We ran r2SCAN on 5H-BaVO3 and found that its lattice constant a is 5.651 Å, its lattice constant c is 11.35 Å, its density is 6.250 g/cm³ and its mean distance to the nearest neighbour is 2.093 Å. As measured, it has a = 5.665, c = 11.463 Å (5-layer polytype, powder, Guinier XRD).
We ran HISS on V6SnSi (vanadium tin silicide) in Pm-3 (remark: doubtful: the cells may be in different spin or electronic states, so their differences needn't come from the stated change) and found that its density of states within about 0.2 eV of the Fermi level is 0.928 states/eV per atom.